HSE06 hybrid DFT gives Pt4ThLaSi4 [Cmmm] an atomic volume of 18.0 Å^3/atom.
PET-OMat-S (machine-learned potential) gives SnGa2ZnSr(100) [Imm2] (8.9 Å slab) a surface energy σ of 0.48 J/m².
r2SCAN meta-GGA predicts that a Pb substitutional on Sn (Pb_Sn) in Sn2La2Sr [P4/mbm] (substitution level 1/12) has a substitution energy E_sub of 0.16 eV.
DFT (PBEsol) predicts that a neutral Fe-site vacancy (V_Fe) in Ni2Fe [P-3m1] (27-atom simulation cell, Fe-rich chemical potentials) has an E_f of 1.76 eV.
DFT (PBEsol) predicts that a neutral Y-site vacancy (V_Y) (14-fold site) in RuY8 [P-62m] (27-atom simulation cell, Y-rich chemical potentials) has an E_f of 2.64 eV.
SevenNet-0 (machine-learned potential) gives Cu2GeS2Se(010) [Imm2] (16.8 Å slab) a surface energy σ of 0.27 J/m².
r2SCAN meta-GGA gives neutral Ta on the Al site (Ta_Al) in TaAlBa2O6 [Fm-3m] (40-atom simulation cell) (remark: doubtful: the moment doesn't fit the electron count, so bands are partly filled on this k-mesh) a total spin moment per cell of 1.333 Bohr magnetons and a max. atomic spin moment m_s of 0.301 Bohr magnetons.
HSE06 hybrid DFT gives neutral interstitial H (H_i) in La2Ca4As3O2 [I4/mmm] (44 atoms per supercell, pure elements as reference) (remark: doubtful: it includes the strain energy of another functional's geometry) an E_f of -0.73 eV.
DFT-LDA predicts that GaAg2PdF6 [P-1] has an average DOS within approximately ±0.2 eV of the Fermi level of 0.476 states/eV per atom.
DFT-LDA gives BiAlTe3 [P21/m] (remark: doubtful: it includes the strain energy of another functional's geometry) a heat of formation of -0.19 eV/atom.
r2SCAN meta-GGA predicts that an As substitutional on Sn (As_Sn) in Sn2AlLa9 [P4/mmm] (substitution level 1/4) has an average DOS within approximately ±0.4 eV of the Fermi level of 1.134 states/eV per atom.
DFT-LDA predicts that ZrHf2Se4Te2 [Cm] has an average DOS within approximately ±0.2 eV of the Fermi level of 0.128 states/eV per atom.
r2SCAN+rVV10 gives Ga substituting for Ge in CaNiGe [P4/nmm] (1 in 8) an average DOS within approximately ±0.4 eV of the Fermi level of 0.709 states/eV per atom.
DFT (PBEsol) predicts that tetragonal scheelite NbLuO4 has a theoretical lowest direct bandgap of 3.808 eV.
r2SCAN meta-GGA gives a Lu substitutional on Sr (Lu_Sr) in Bi2PdSrO6 [R3] (substitution level 1/4) a theoretical maximum gap around the Fermi energy of 0.674 eV and a theoretical occupied-unoccupied gap of 0.000 eV.
DFT-LDA gives Cd5Se4Te(100) [I-4] (19.5 Å slab) (remark: doubtful: it includes the strain energy of another functional's geometry) a surface energy σ of 0.69 J/m².
Experiment gives bulk TiZnO3 (R-3) a band gap of 3.1 eV. HSE06 hybrid DFT predicts that the (10-11) surface plane of ecandrewsite (TiZnO3) (4.2 Å slab) has a theoretical VBM–CBM gap of 4.70 eV.
r2SCAN meta-GGA gives a (001) film of La3RhSe2 (about 9 Å thick (on the ordered crystal's own axes), with Te for the outermost Se) an average DOS within approximately ±0.2 eV of the Fermi level of 0.813 states/eV per atom.
PBEsol+DMFT gives Rh4MnSr2Sb3 [P-4m2] (remark: not the ground state) a maximum PM-phase persistent d-shell moment of 3.851 Bohr magnetons and a largest instantaneous d-electron local moment of 3.946 Bohr magnetons.
DFT (PBEsol) gives Cu4Pd8Sc3Y [Immm] a heat of formation of -0.66 eV/atom.
HSE06 hybrid DFT predicts that the (110) surface of Hf2Pt2GaBi [I-42d] (4.5 Å film) has a vacuum work function of 4.11 eV.
HSE06 hybrid DFT gives BiAuSr [F-43m] (remark: doubtful: it includes the strain energy of another functional's geometry) a heat of formation of -0.76 eV/atom.
Experiment gives In2Ba2O5 (Ima2) an optical gap of 2.94 eV (at an unstated temperature, by diffuse reflectance spectroscopy, on a polycrystal). HISS gives In2Ba2O5(001) [C2/m] (17.8 Å slab) a theoretical VBM–CBM gap of 3.26 eV.
DFT (PBEsol) predicts that Sb substituting for S (site 4 of 4) in MgCd5S6 [R3] (16.7% Sb) (remark: doubtful) has a total spin moment per cell of 0.425 Bohr magnetons and a max. atomic spin moment m_s of 0.126 Bohr magnetons.